DFT-LDA run on B2AsP (P-4m2) finished: energy of mixing from BP and BAs in the F-43m structure = 13.74 meV/atom
r²SCAN+D3(BJ)-ATM run on monoclinic sodium silver gold fluoride (Na3Ag2AuF6) (C2/m, no. 12), -0.8% equibiaxial strain in (001) finished: mean electronic relative permittivity = 3.255, long-wavelength refractive index (mean over directions) = 1.804
r2SCAN meta-GGA run on tetragonal Hf3ZrCN2 (I4mm, no. 107) finished: resistivity from phonons at 300 K (in the basal plane) = 41.25 μΩ cm, resistivity from phonons at 300 K (along c) = 35.70 μΩ cm, electron-phonon coupling constant λ = 0.797, electrons' mean free path at 300 K = 3.268 nm
DFT (PBEsol) run on monoclinic K3GeSe3 (C2/m, no. 12), -1.2% equibiaxial strain in (010) finished: energy relative to the unstrained cell = 1.222 meV/atom, mean in-plane stress, positive in tension = -0.541 GPa
r2SCAN meta-GGA run on monoclinic In3GaP3As (Cm, no. 8), +2.4% equibiaxial strain in (001) finished: lowest optical phonon at the zone centre (negative if imaginary) = 55.17 cm⁻¹
r2SCAN meta-GGA run on trigonal indium gallium arsenide (InGa5As6) (P31m, no. 157) finished: computed smallest direct gap = 0.685 eV
DFT-LDA run on CsK3Au2Bi2 (Pm) (remark: doubtful: it includes the strain energy of another functional's geometry) finished: energy of formation = -0.42 eV per atom
rigid-ion Morse (force field) run on tetragonal Zn2GeO4 (I-42d, no. 122) finished: volume = 12.0 Å³ per atom [measured: Zn2GeO4 (R-3): volume 13.41 Å³/atom (diffraction)]
MACE-MPA-0 (machine-learned potential) run on tetragonal Co-Pd compound Co4Pd5 (I4/mmm, no. 139) finished: volume = 13.7 Å³ per atom
HSE06 hybrid DFT run on monoclinic cesium beryllium chloride (CsBeCl3) (C2/m, no. 12) finished: computed band gap = 7.14 eV
PET-OMat-S (machine-learned potential) run on tetragonal Ga2GeTe (I-42d, no. 122) finished: lowest optical phonon at the zone centre (negative if imaginary) = 53.61 cm⁻¹
r2SCAN meta-GGA run on hexagonal Zr-Au-In compound ZrAuIn (P63mc, no. 186) finished: resistivity times mean free path, ρλ (along c) = 47.78 10⁻¹⁶ Ω m²
DFT (PBEsol) run on InScGaB2N5 (Cm) finished: volume = 9.9 Å³ per atom
PBEsol+DMFT run on rock-salt CrC finished: largest lasting moment of a d shell in the paramagnet = 0.700 μB, largest instantaneous moment of a d shell = 2.021 μB, mass enhancement of the quasiparticles = 1.723
DFT (PBEsol) run on cubic magnesium cadmium telluride (Mg3CdTe4) (P-43m, no. 215), at 4 gigapascals (remark: without LO-TO splitting) finished: top optical phonon = 298 cm⁻¹
TASK run on monoclinic HgMn3STe3 (C2, no. 5) finished: net moment = 0.00 μB per atom
r2SCAN meta-GGA run on monoclinic MgCd2Ge3As6 (C2, no. 5) finished: computed band gap = 0.00 eV
HSE12s run on tetragonal lanthanum copper silicide (LaCuSi3) (I4mm, no. 107) finished: volume = 17.9 Å³ per atom
r2SCAN meta-GGA run on cubic potassium mercury selenide (K2HgSe) (Fm-3m, no. 225) finished: hole mass (harmonic mean over directions) = 0.611 m_e
r2SCAN meta-GGA run on trigonal strontium vanadium palladium selenide (SrV2PdSe8) (P-3, no. 147) finished: volume = 25.1 Å³ per atom
r2SCAN meta-GGA run on hexagonal magnesium oxide (MgO) (P63/m, no. 176) finished: volume = 14.2 Å³ per atom [measured: MgO (Fm-3m): volume 9.34 Å³/atom (diffraction)]
r²SCAN+D4 run on triclinic AgCuZnSiTe2Se2 (P1, no. 1) finished: computed band gap = 1.01 eV
DFT (PBEsol) run on Ni6Au3ZnCu2 (C2/m) finished: bulk modulus = 194 GPa
DD-r²SCANH run on θ-Al2O3 (C2/m, no. 12), at 6 gigapascals finished: computed band gap = 8.74 eV [measured: Al2O3 (θ, C2/m) at ambient pressure: band gap 7.4 eV]